Computed values

CaZn3O4 (space group I-42m), -0.5% uniaxial strain along [100] by PET-OMat-S+D3(BJ) (machine-learned potential) → cell volume per atom 13.2 Å^3/atom
NbMoS4, sheet by PBEsol → ⟨dNN⟩ 2.409 Å, thickness between the outermost atoms 3.115 Å, lattice parameter a 3.234 Å, b-axis lattice constant 5.610 Å, avg. NN distance at the Mo site (6 neighbors) 2.405 Å
trigonal ordered Hg0.5Zn0.5O (space group P3m1) by PBE → theoretical band gap 0.00 eV
alpha-Ti (space group P63/mmc) by RPBE → lowest zone-centre optic mode frequency (negative when imaginary) 122.7 cm-1
orthorhombic titanium vanadium silicide TiVSi4 (space group Amm2) by r2SCAN → formation energy from the elements -0.40 eV/atom
LiLaVAs2 (space group Pmmm) by PBEsol → lattice parameter a 4.048 Å, b-axis lattice constant 4.126 Å, c lattice constant 5.731 Å, density 6.014 g/cc, ⟨dNN⟩ 2.670 Å, smallest first-neighbour distance of arsenic 2.533 Å
rhombohedral lead scandium niobium oxide PbSc2NbO6 (space group R32) by r2SCAN → DOS(EF) 0.580 states/eV per atom
orthorhombic rubidium nickel sulfide Rb2Ni3S4 (space group Fmmm) by PBE → cell volume per atom 23.0 Å^3/atom
orthorhombic cobalt tungsten phosphide CoWP (space group Pnma) by PW91 → cell volume per atom 12.3 Å^3/atom
trigonal lithium niobium sulfide LiNbS2 (space group P-3m1) by LDA (remark: doubtful: it includes the strain energy of another functional's geometry) → formation energy from the elements -1.22 eV/atom
hexagonal hafnium molybdenum nitride HfMoN2 (space group P-6m2) by PBE (remark: without LO-TO splitting) → top zone-centre optical mode 494 cm-1
Al4PAs2Sb (space group Amm2) by PBE → compression modulus 64 GPa
orthorhombic TiSi3O8 (space group Cmmm) by B3LYP → theoretical band gap 3.86 eV
tetragonal La-Pd-Bi compound La2Pd2Bi (space group P4/mbm) by PBE → lowest zone-centre optic mode frequency (negative when imaginary) 52.14 cm-1
rhombohedral copper titanium tungsten oxide Cu2TiWO6 (space group R3) by PET-OMAD-S (machine-learned potential) (remark: doubtful) → cell volume per atom 10.3 Å^3/atom
monoclinic TaPO5 (space group C2/c), -1.2% (100) biaxial strain by r2SCAN → distance from phosphorus to the furthest atom in its first coordination sphere 1.535 Å, strain along the (100) plane normal 0.220 %
rhombohedral iron cobalt indium germanide Fe2Co4InGe (space group R-3m) by PBEsol (remark: doubtful) → density of states N(E) averaged over approximately EF ± 0.2 eV 0.405 states/eV per atom, spin polarization P close to the Fermi level -3.82 %
orthorhombic Fe-Co-Pt-Ni compound FeCoPtNi (space group Pmmm) by LDA (VWN) → density of states N(E) averaged over approximately EF ± 0.2 eV 0.791 states/eV per atom, average Fermi velocity 3.500 10⁵ m/s, spin polarization P close to the Fermi level -33.38 %, maximum spin magnetic moment on a single atom 2.788 μB
SrAl2Si2 (space group P-3m1), at 1.5 GPa by r2SCAN → theoretical band gap 0.00 eV
hexagonal hafnium niobium nitride Hf2Nb3N5 (space group P-6m2) by PET-OMat-S (machine-learned potential) → c44 154.8 GPa, Poisson's ratio (Hill) 0.237, longitudinal sound velocity vl (polycrystalline) 7.144 km/s, polycrystalline transverse sound velocity 4.193 km/s, θD from the mean sound velocity 614.5 K
rhombohedral sodium yttrium fluoride NaYF4 (space group R-3m), under uniaxial strain of +1% in the [0001] direction by HSE06 → theoretical band gap 8.82 eV
Ru, (10-10) in-plane biaxial strain of +1.5%, no out-of-plane cell relaxation by PET-OMAD-S (machine-learned potential) → E_strained − E_unstrained 14.15 meV atom⁻¹, average of the two in-plane principal stresses (tension taken as positive) 11.05 GPa
rhombohedral ordered AlTe0.5Se0.5 (space group R3m) by GW (G0W0 from PBE) → theoretical min. direct gap 2.216 eV
tetragonal Al4P2AsSb (space group P-42m) by MACE-MPA-0+D3(BJ) (machine-learned potential) → compression modulus 88 GPa
spinel LiV2O4, relaxed from Fd-3m by r2SCAN → theoretical band gap 0.00 eV
tetragonal vanadium oxide V2O5 (space group I4/mmm), pressure: 12 GPa by PBE → cell volume per atom 14.2 Å^3/atom [experimental value: V2O5 (Pmmn) at ambient pressure: volume 12.91 Å³/atom (diffraction)]
WC-type MoP, -2.4% (0001) biaxial strain by PBEsol → cell volume per atom 13.7 Å^3/atom [experimental value: unstrained MoP (P-6m2): volume 14.35 Å³/atom (diffraction)]
LuGa2AlO6 (space group R3) by PBEsol → formation energy from the elements -2.62 eV/atom
rhombohedral HfMoCN (space group R3m) by LDA → density of states N(E) averaged over approximately EF ± 0.2 eV 0.391 states/eV per atom, average Fermi velocity 5.194 10⁵ m/s
In2AsSb (space group P-4m2), on the lattice of In2PSb by LDA → c44 31.90 GPa, Poisson's ratio (Hill) 0.336, longitudinal sound velocity vl (polycrystalline) 4.025 km/s, polycrystalline transverse sound velocity 2.001 km/s, θD from the mean sound velocity 217.4 K
Zr3Nb3C2N4 (space group P4mm) by PET-MAD-S 1.6 (machine-learned potential) → compression modulus 214 GPa
tetragonal silver gallium telluride AgGaTe2 (space group I-42d) by PBE → Hill-averaged shear modulus GH 15.90 GPa, E_Hill 42.51 GPa, c11 57.75 GPa, c12 35.22 GPa, c13 36.99 GPa